DFT results

Crystal & Symmetry & System & Theory & Remark & Result & observed \\
\hline
GeCO$_4$ & P2 & - & SevenNet-0 (machine-learned potential) & - & lowest optical-branch frequency at the BZ center (negative for an imaginary mode) 71.36 cm-1 & - \\
Hf$_2$WMoO$_8$ & Cmmm & - & PET-OMat-S (machine-learned potential) & - & lowest optical-branch frequency at the BZ center (negative for an imaginary mode) 76.40 cm-1 & - \\
Ru$_7$Rh$_3$ & P3m1 & - & PET-OMat-S (machine-learned potential) & - & ΔH$_f$ -0.01 eV per atom & - \\
TiSi (titanium monosilicide) & Cmmm & uniaxial [001] strain of -2.4%, laterally clamped & PBE & - & mean NN distance 2.601 Å; minimum distance from Ti to its nearest neighbors 2.601 Å; longest Ti–neighbour distance in the first coordination sphere 2.814 Å & - \\
Ti$_2$CN & Pmmn & +1.6% [010] uniaxial strain & r2SCAN & - & volume per atom 9.9 Å3/atom & - \\
Mn$_6$RuPdN$_2$ & P4/mmm & - & PBEsol & doubtful & net spin moment 1.18 μB/atom & - \\
CuAu-type InGaAs$_2$ & - & +1% [110] uniaxial strain & PBEsol & - & mean ε$_{trans}$ -0.343 % & - \\
Rb$_2$ClBr & P4mm & - & PET-MAD-S 1.6 (machine-learned potential) & - & ΔH$_f$ -2.14 eV per atom & - \\
HfTiGe2O8 & Immm & - & r2SCAN & - & CBM effective mass 0.56 m_0 & - \\
SnGeO2 & P4/nmm & -3% biaxial strain in the (001) plane & rev-vdW-DF2 & - & calculated band gap E$_g$ 0.52 eV & - \\
AlIn$_3$As$_4$ & P-43m & - & PET-OMAD-S (machine-learned potential) & - & lowest optical-branch frequency at the BZ center (negative for an imaginary mode) 46.38 cm-1 & - \\
PtNi2IrGe2Si2 & Pm & - & PBEsol & - & ΔH$_f$ -0.51 eV per atom & - \\
monoclinic GeN$_4$SiZr & Cm, no. 8 & - & r2SCAN & - & ΔH$_f$ -0.72 eV per atom & - \\
gamma'-molybdenum monocarbide & - & constrained to the MoN lattice & PBEsol & - & mean NN distance 2.155 Å; mean bond length between the C site and its 6 nearest neighbours 2.162 Å & - \\
TaW$_4$ & C2/m & (001) biaxial strain, ε = -1.2% & PBEsol & - & lattice parameter a 12.93 Å; b 4.432 Å; unit cell dimension c 2.784 Å; mass density 19.27 g cm⁻³; mean NN distance 2.699 Å; minimum distance from Ta to its nearest neighbors 2.731 Å & - \\
ZrGe$_2$SiO$_8$ & Cmmm & (001) biaxial strain, ε = +0.8% & PBEsol & - & E(ε) − E(0) 1.212 meV/atom; mean in-plane stress σ$_∥$ (positive = tensile) 2.855 GPa & - \\
Sc$_2$AlN$_3$ & C2/m & - & LDA & doubtful: it includes the strain energy of another functional's geometry & ΔH$_f$ -2.03 eV per atom & - \\
HfNb$_2$CN$_2$ & Imm2 & -1.2% [010] uniaxial strain & PBEsol & - & electronic density of states near the Fermi level (within about 0.2 eV) 0.297 states/eV per atom; E(ε) − E(0) 3.343 meV/atom; uniaxial stress σ (positive in tension) -8.552 GPa & - \\
TaSi$_5$C$_6$ & P3m1 & (11-20) biaxial strain, ε = -0.8% & r2SCAN & - & lattice parameter a 3.103 Å; unit cell dimension c 15.51 Å; mass density 5.021 g cm⁻³; mean NN distance 1.896 Å; minimum distance from Si to its nearest neighbors 1.871 Å; longest Si–neighbour distance in the first coordination sphere 1.905 Å & - \\
rock-salt AgCl & Fm-3m & - & PBEsol & - & calculated band gap E$_g$ 0.72 eV & band gap 3.2 eV (rock-salt, 300 K, indirect) \\
In$_2$NP & P-3m1 & - & r2SCAN & - & electronic density of states near the Fermi level (within about 0.2 eV) 0.343 states/eV per atom; Fermi velocity averaged over the Fermi surface 7.397 10⁵ m/s & - \\
Co2FeGa & Fm-3m & - & PBEsol & - & net spin moment 1.25 μB/atom & saturation moment per atom 1.26 μB \\
In (indium) & Fm-3m & - & PBEsol & doubtful: the k-mesh, or the interpolation on it, may be too coarse & electronic density of states near the Fermi level (within about 0.2 eV) 0.440 states/eV per atom; Fermi velocity averaged over the Fermi surface 14.40 10⁵ m/s & - \\
Co$_2$Ni$_3$Cu$_2$ & Cm & +0.8% [001] uniaxial strain & PET-OMat-S (machine-learned potential) & - & E(ε) − E(0) 0.319 meV/atom; uniaxial stress σ (positive in tension) 1.176 GPa & - \\